DFT results

1. orthorhombic TiCaO₃: BEEF-vdW formation energy -3.22 eV/atom [expt.: formation enthalpy = -1661 kJ/mol, or -3.442 eV/atom (298 K, Kubaschewski's thermochemical tables)]
2. Fr₂Na₃I₅ (francium sodium iodide) (C2/m), point defect Ag_Na (6-fold site), 1-in-9 replacement: HSE06 hybrid DFT calculated widest gap near the Fermi level 3.767 eV, calculated gap between filled and empty levels 3.767 eV
3. TaRh₃ intermetallic, (111)-cut slab, thickness ~11 Å, Pd replacing the outermost Rh atoms: HSE06 hybrid DFT calculated band gap 0.00 eV
4. CV2 (P-3m1): vdW-DF-cx density of states within about 0.4 eV of the Fermi level 0.617 states/eV per atom
5. CdZn₇Te₈ (cadmium zinc telluride) (Cm), point defect Cu_Zn (site 6 of 7), 1-in-21 replacement: DFT-LDA calculated widest gap near the Fermi level 0.715 eV, calculated gap between filled and empty levels 0.000 eV
6. ScIn₂S₄ (scandium indium sulfide) (Imma), point defect V_In⁰ (4-fold site), cell size N_atoms = 28: DFT (PBEsol) density of states within about 0.4 eV of the Fermi level 0.195 states/eV per atom
7. CdSn₃Te₄ (cadmium tin telluride) (P4/mmm), (110)-oriented surface, 15.5 Å thick film: DFT (PBEsol) surface energy 0.25 J/m2
8. Mn7P4 (P-6m2): r2SCAN meta-GGA volume 12.6 Å³/atom